Simulation summary

ferroelectric Sn2P2S6 | r2SCAN+rVV10 | atomic volume: 25.0 Å^3/atom [experiment: volume = 22.86 Å³/atom (diffraction)]
MnO (space group P42/mnm) | DFT-r2SCAN | atomic volume: 13.5 Å^3/atom [experiment: MnO (Fm-3m): volume = 10.99 Å³/atom (diffraction)]
Cs2Cd6O7 (space group P42/mnm) | DFT-r2SCAN | atomic volume: 16.8 Å^3/atom
SrCa2H4Te (space group P3m1) | DFT-r2SCAN | magnetization M: 0.00 μB/atom
Li2NiMnO4 (space group P2/c) | DFT-PBE | magnetization M: 0.00 μB/atom
LaAuS (space group Pnma) | DFT-PBE | heat of formation: -1.42 eV atom⁻¹
Ca4MnSe5 (space group R-3m) | r2SCAN+rVV10 | heat of formation: -2.03 eV atom⁻¹
Zr13Co8Au6Sn13 (space group R3) | DFT-r2SCAN | heat of formation: -0.58 eV atom⁻¹
CsCdAs (space group P63/mmc) | DD-RSH-CAM with spin-orbit coupling | calculated minimum direct energy gap less the fundamental gap with the dielectric-dependent range-separated hybrid DD-RSH-CAM: 0.00 eV
elpasolite Rb2NaYF6 (space group Fm-3m) | DFT-r2SCAN | modulus of elasticity in shear: 23 GPa | E: 58 GPa
Zr2Ta3Cl2 (space group P-4m2) | DFT-PBE | heat of formation: -0.58 eV atom⁻¹
wurtzite-stannite Cu2ZnGeS4 (space group Pmn21) | DD-r2SCANH with spin-orbit coupling | DD-r2SCANH minimum direct gap minus fundamental gap: 0.00 eV